defect chalcopyrite HgAl2Se4 (I-4): calculated and measured properties

### Lattice constant a
| source | value | notes |
|---|---|---|
| PBEsol | 5.737 Å | calculated |
| measured | 5.696 Å | - |
| measured | 5.708 Å | defect chalcopyrite, 298 K |

### Bulk modulus
| source | value | notes |
|---|---|---|
| PBEsol | 36.62 GPa | calculated |
| PET-OMAD-S (machine-learned potential) | 35.55 GPa | calculated |
| r2SCAN | 38 GPa | calculated |
| PET-MAD-S 1.6 (machine-learned potential) | 37.67 GPa | calculated |
| LDA | 40.9 GPa | calculated |
| r2SCAN+rVV10 | 41 GPa | calculated |
| measured | 66 GPa | defect chalcopyrite |

### Volume
| source | value | notes |
|---|---|---|
| PBEsol | 25.34 Å³/atom | calculated |
| PBEsol+D3 | 24.94 Å³/atom | calculated |
| LDA | 24.4 Å³/atom | calculated |
| r2SCAN | 26.09 Å³/atom | calculated |
| HSEsol | 25.15 Å³/atom | calculated |
| HSE06 | 26.16 Å³/atom | calculated |
| PBE | 26.86 Å³/atom | calculated |
| MACE-MPA-0 (machine-learned potential) | 27 Å³/atom | calculated |
| vdW-DF-cx | 25.4 Å³/atom | calculated |
| PET-OMAD-S (machine-learned potential) | 25.29 Å³/atom | calculated |
| PBEsol+D3(BJ) | 24.13 Å³/atom | calculated |
| HSE06+D3 | 24.56 Å³/atom | calculated |
| PET-MAD-S 1.6 (machine-learned potential) | 26.11 Å³/atom | calculated |
| r2SCAN+rVV10 | 25.52 Å³/atom | calculated |
| measured | 24.99 Å³/atom | diffraction |

### Lattice constant c
| source | value | notes |
|---|---|---|
| PBEsol | 10.78 Å | calculated |
| measured | 10.74 Å | defect chalcopyrite, 298 K |